Calculated properties

Formula & Symmetry & System & Functional & Remark & Result & experimental value \\
\hline
T′-phase neodymium cuprate & - & - & r²SCANh & without LO-TO splitting & highest optical phonon frequency at Γ 522 1/cm & highest zone-centre phonon 510 cm⁻¹ (single crystal, 300 K, infrared reflectance) \\
Ni3TeO6 & R3 & - & optB86b-vdW & - & volume 10.4 Å^3/atom & volume 10.34 Å³/atom (diffraction) \\
CsAg5Te3 & P42/mnm & - & BEEF-vdW & - & enthalpy of formation -0.31 eV atom⁻¹ & - \\
fluorite cadmium fluoride & - & - & revPBE & - & ion-clamped dielectric constant 2.82 & electronic permittivity 2.4 \\
GdC2 & I4/mmm & - & HSE06+D3 & - & volume 13.9 Å^3/atom & - \\
LBO (lithium triborate) & Pna2₁ & - & PBE0 & - & computed minimum direct energy gap 9.08 eV & band gap 7.78 eV (298 K, direct) \\
hexagonal Ti-Ga compound Ti₂Ga & P6₃/mmc & - & DFT-PBE & - & spin magnetic moment of Ti 0.00 Bohr magnetons & - \\
orthorhombic germanium monosulfide & Pnma & - & AM05 & - & a-axis lattice constant 10.354 Å; b 3.648 Å; lattice parameter c 4.228 Å & a = 10.494, b = 3.642, c = 4.305 Å (orthorhombic layered, single crystal, 300 K, single-crystal XRD, on the paper's own axes) \\
mixed-valence perovskite CsAuCl₃ & - & - & BLYP & - & enthalpy of formation -1.14 eV atom⁻¹ & - \\
rhombohedral lithium niobate & R3c & - & r²SCAN+rVV10 & - & cohesive energy 6.22 eV atom⁻¹ & - \\
orthorhombic antimony trisulfide & - & r2SCAN+rVV10 optimized structure & r²SCAN+rVV10 with independent particles and HSE06's gap, where absorption reaches 1 per μm & by direct transitions alone, 0.16 eV above the indirect gap & computed optical energy gap 1.98 eV & band gap 1.72 eV (stibnite) \\
orthorhombic cesium bismuth selenide (CsBi₃Se₅) & Pnma & - & DFT (LDA) & - & enthalpy of formation -0.57 eV atom⁻¹ & - \\
C54 titanium disilicide & Fddd & - & DFT (r2SCAN) & - & c33 428 GPa; c44 78.8 GPa; c66 122 GPa & - \\
cubic perovskite barium zirconate & - & - & RPBE & - & static dielectric constant κ 106.0 & static permittivity 43 (cubic perovskite) \\
chalcopyrite CdSnP2 & I-42d & - & rVV10 & - & computed E_gap 0.00 eV & band gap 1.23 eV (77 K, direct, A transition, photoluminescence) \\
AlB2-type ScB2 & P6/mmm & - & DFT (r2SCAN) & - & volume 10.1 Å^3/atom & volume 10.08 Å³/atom (diffraction) \\
alpha-antimony telluride & - & - & DFT-PBE & - & c33 10.8 GPa; c44 9.0 GPa; c66 23.4 GPa & - \\
tetragonal thorium oxyselenide & P4/nmm & - & DFT (LDA) & - & volume 18.2 Å^3/atom & volume 19.10 Å³/atom (diffraction) \\
A15 Nb3Sn & Pm-3n & - & MACE-MPA-0 (a learned potential that was trained on PBE), at its own relaxed structure and not DFT's & - & enthalpy of formation -0.20 eV atom⁻¹ & NbSn0.3333 (alloy, Pm-3n): formation enthalpy -21.59 kJ/mol (298 K, Knudsen effusion mass spectrometry at high temperature) \\
B1 barium telluride & - & - & DFT (r2SCAN) & - & a-axis lattice constant 7.063 Å & a = 7.005 Å (B1) \\
rock-salt PbSe & Fm-3m & - & r²SCAN+D3 & - & zone-center transverse-optic mode frequency ω_TO 41.7 1/cm & zone-centre TO phonon 44 cm⁻¹ (300 K) \\
foordite (tin niobate) & - & - & r²SCAN, corrected for spin-orbit coupling & - & computed minimum direct energy gap 2.03 eV & - \\
orthorhombic barium zinc oxysulfide & Cmcm & r²SCAN-relaxed geometry & G0W0 from HSE06 & - & computed E_gap 4.30 eV & band gap 3.9 eV (powder, diffuse reflectance) \\
tetragonal yttrium iron boride (Y₂Fe₁₄B) & P4₂/mnm & - & revPBE & - & enthalpy of formation -0.12 eV atom⁻¹ & - \\